Simulation summary

r2SCAN meta-GGA gives SrNiPb2 (space group Cmcm, #63) (3 GPa) a lattice constant a of 4.676 Å, a lattice constant b of 18.51 Å, a lattice constant c of 4.690 Å, a density of 9.175 g/cm³, a mean distance to the nearest neighbour of 2.782 Å and a shortest distance from Sr to its first shell of neighbours of 3.488 Å. r2SCAN meta-GGA gives Zr3Ni4Ge2Si2 (space group Immm, #71) ((010) biaxial strain, ε = +3%) a density of states within about 0.4 eV of the Fermi level of 0.403 states/eV per atom, an energy relative to the unstrained cell of 25.79 meV/atom and a mean in-plane stress, positive in tension of 8.888 GPa. HSE06 hybrid DFT predicts that ScO2 (space group Fm-3m, #225) has a density of states within about 0.2 eV of the Fermi level of 0.878 states/eV per atom, a mean Fermi velocity of 3.137 10⁵ m/s and an energy relative to the C2/m structure of 623.3 meV/atom. r2SCAN meta-GGA predicts that TlLuTe2 (space group P6_3/mmc, #194) has an elastic Debye temperature of 164.7 K. r2SCAN meta-GGA gives Ga3Cu3SeS5 (space group P31m, #157) a calculated band gap of 0.24 eV. r2SCAN meta-GGA gives V2MoSn (space group Ama2, #40) a volume of 15.5 Å³ per atom. HSE06 hybrid DFT gives Fe3Au8 (space group C2/m) (no spin) (remark: doubtful: it includes the strain energy of another functional's geometry) an energy relative to the ferromagnetic start of 3184 meV per Fe atom. r2SCAN meta-GGA predicts that tetragonal CaTiO3 ((001) biaxial strain, ε = -1.5%) has a volume of 11.0 Å³ per atom. Experimentally, unstrained CaTiO3 (I4/mcm) has a volume of 11.76 Å³/atom (298 K, diffraction). DFT-LDA predicts that Nb3CrN3 (space group Immm, #71) has a net moment of 0.00 μB per atom. r2SCAN meta-GGA predicts that ScInS2 (space group R3m) has a mean electron mass of 0.36 electron masses. DFT-LDA predicts that Hf4Cr2IrRh (space group P4/mmm, #123) has a net moment of 0.00 μB per atom. RPA@r2SCAN gives RuSi (space group P4/nmm) an energy of formation of -0.42 eV per atom. Experimentally, RuSi (phase not stated) has a formation enthalpy of -84.5 kJ/mol, or -0.438 eV/atom (298 K).